Calculated properties

When Al3GaS2Se4 (space group Cm, #8) is calculated with PBEsol, the atomic volume is 26.9 A^3/atom. When SrB2PtO6 (space group R-3, #148) (P = 4 GPa) is calculated with PET-MAD-S 1.6 (machine-learned potential), the atomic volume is 11.2 A^3/atom. When GaAlS2Se (space group Cm) (-0.5% biaxial strain in the (100) plane) is calculated with rVV10, the atomic volume is 23.1 A^3/atom. We ran LDA on TaWMo2As4 (space group Amm2, #38) and found that its atomic volume is 16.0 A^3/atom. When Hg4Zn2S3Se3 (space group P3m1, #156) is calculated with HISS, the atomic volume is 25.0 A^3/atom. We ran r2SCAN+rVV10 on HgMg3STe3 (space group P3m1, #156) and found that its atomic volume is 30.8 A^3/atom. When GeSiC (space group Imm2, #44) (under uniaxial strain of -3% in the [100] direction) is calculated with PET-OMAD-S (machine-learned potential), the atomic volume is 13.9 A^3/atom. We ran PBEsol on CsKNaSb (space group P-3m1, #164) (under uniaxial strain of -1.5% in the [11-20] direction) and found that its atomic volume is 39.9 A^3/atom. When Cd2HgTe3 (space group Imm2, #44) is calculated with SCAN+rVV10, the atomic volume is 34.2 A^3/atom. We ran LDA on P (space group Amm2, #38) (ε_biax = -2% in the (001) plane) and found that its atomic volume is 18.4 A^3/atom. In the lab, unstrained P (Cmce) shows a volume of 19.03 Å³/atom (293 K, diffraction). When L12 TaCo3 (space group Pm-3m, #221) (ε_biax = +2.4% in the (111) plane) is calculated with EAM (force field), the atomic volume is 12.7 A^3/atom. In experiments on unstrained TaCo3 (Pm-3m), the volume is 12.36 Å³/atom (diffraction). We ran HSE06 on α-CdSO4 (space group Pmn21, #31) and found that its atomic volume is 12.6 A^3/atom. As measured, CdSO4 (Pmn21) has a volume of 12.12 Å³/atom (diffraction).